Computed values

When tetragonal TiLiO2 (P4/mmm, tetragonal) is calculated with DFT-PBEsol, the average DOS within approximately ±0.2 eV of the Fermi level is 0.273 states/eV per atom, the average v_F is 5.650 10⁵ m/s, the VRH shear modulus G is 134.0 GPa, the E_Hill is 331.6 GPa, the elastic constant C11 is 312.4 GPa and the elastic constant C12 is 180.9 GPa.
When cubic SnPbO3 (Pm-3m, cubic) (at a pressure of 10 GPa) is calculated with DFT-PBEsol, the cell volume per atom is 12.8 A^3/atom. As measured, SnPbO3 (Fd-3m) at ambient pressure has a volume of 15.39 Å³/atom (diffraction).
We ran DFT-PBE on a sheet of AlNbAs2Br2 (+0.8% biaxial strain in its plane) and found that its calculated E_gap is 0.55 eV.
We ran DFT-PBEsol on tetragonal ordered In0.75Ga0.25Se (I-42m, tetragonal) (at the lattice parameters of In3GaTe4) (remark: without LO-TO splitting) and found that its top zone-centre optical mode is 232 cm-1.
When anatase-type ZrO2 (I4_1/amd, tetragonal) (at the lattice parameters of SnO2) is calculated with rigid-ion Morse (force field) (remark: without LO-TO splitting), the top zone-centre optical mode is 1056 cm-1. When unstrained ZrO2 (monoclinic, P21/c) is measured, the highest zone-centre phonon is 753 cm⁻¹ (powder, Raman spectroscopy).
When cubic AuLi (Pm-3m, cubic) (at the lattice parameters of LiHg) is calculated with MACE-MPA-0 (machine-learned potential), the elastic constant C11 is 12.09 GPa, the elastic constant C12 is 21.63 GPa and the elastic constant C44 is 22.76 GPa.
We ran PBEsol+SOC on delta′-NbN (P63/mmc) (+2% biaxial strain in the (0001) plane) and found that its average DOS within approximately ±0.2 eV of the Fermi level is 0.236 states/eV per atom and its average v_F is 4.539 10⁵ m/s.
When rhombohedral GaBN2 (R3m, rhombohedral) (at a pressure of 20 GPa) is calculated with HSE06@PBE, the calculated E_g^dir is 5.199 eV.